Crystal & Space group & System & Functional & Volume [Å³ per atom] & expt. \\
\hline
BaSrHfZrO$_6$ & F-43m, cubic & - & DFT (PBE) & 14.7 & - \\
C15 ScNi$_2$ & - & - & DFT (PBE) & 13.8 & volume = 13.84 Å³/atom (diffraction) \\
BaMgSi & P4/nmm, tetragonal & - & PET-OMAD-S (machine-learned potential) & 27.3 & volume = 27.88 Å³/atom (diffraction) \\
Cd$_3$Mg$_2$Se$_4$Te & Cm, monoclinic & - & DFT (PBE) & 29.9 & - \\
MnFeCo$_4$Ni$_2$ & P3m1, trigonal & - & DFT (PBEsol) & 10.4 & - \\
In$_4$P$_2$AsSb & Pm, monoclinic & +1.5% axial strain in the [001] direction & PET-OMat-S (machine-learned potential) & 29.9 & - \\
CaSrO$_4$ & I422, tetragonal & -1.5% axial strain in the [001] direction & DFT (r2SCAN) & 12.5 & - \\
La$_2$GaInO$_6$ & P4/mmm, tetragonal & - & MACE-MPA-0 (machine-learned potential) & 13.2 & - \\
ZrSi$_3$C$_2$Ge$_2$ & R3m, rhombohedral & under an applied pressure of 5 GPa & DFT (PBEsol) & 14.3 & - \\
TaWS2Se2 & P-6m2 & +3% biaxial strain in the (0001) plane & r2SCAN+D3(BJ) & 21.0 & - \\
HfSnS$_4$ & P-3m1, trigonal & -0.5% axial strain in the [11-20] direction & PET-OMat-S+D3(BJ) (machine-learned potential) & 22.0 & - \\
Ga$_3$AlP$_2$As$_2$ & Amm2, orthorhombic & - & revPBE & 22.9 & - \\
Zn$_2$SnGeO$_6$ & R3, rhombohedral & - & MACE-MPA-0 (machine-learned potential) & 10.8 & - \\
Mn$_2$FeCo & Pmm2, orthorhombic & - & MACE-MPA-0 (machine-learned potential) & 10.6 & - \\
AsSbSe$_2$Te & R3m, rhombohedral & - & MACE-MPA-0+D3(BJ) (machine-learned potential) & 25.8 & - \\
Zn$_2$Ge$_2$N$_3$Cl$_3$ & R3, rhombohedral & - & DFT (PBEsol) & 14.5 & - \\
fluorite-type Al$_2$Cu & - & ε$_{biax}$ = +0.5% in the (111) plane & DFT-LDA & 15.3 & unstrained Al2Cu (I4/mcm): volume = 14.96 Å³/atom (diffraction) \\
3R-indium(II) selenide & - & - & PBE+D3 & 29.7 & - \\
SnGeSi$_2$O$_8$ & P2/m, monoclinic & - & DFT (PBEsol) & 9.4 & - \\
Mg$_3$Al$_2$O$_6$ & R3m, rhombohedral & under an applied pressure of 12 GPa & SevenNet-l3i5 (machine-learned potential) & 10.1 & - \\
ScCu$_2$ & I4/mmm, tetragonal & ε$_{biax}$ = -1.6% in the (001) plane & PET-MAD-S 1.6 (machine-learned potential) & 14.7 & - \\
WMoSi$_4$ & C2/m, monoclinic & ε$_{biax}$ = -1% in the (001) plane & PET-OMAD-S (machine-learned potential) & 13.1 & - \\
Sc$_2$BiFeO$_6$ & R3, rhombohedral & - & PET-OMat-S (machine-learned potential) & 12.5 & - \\
Pd$_3$Nb$_2$Se$_8$ & Pbam, orthorhombic & -3.6% axial strain in the [100] direction & DFT (PBEsol) & 21.5 & - \\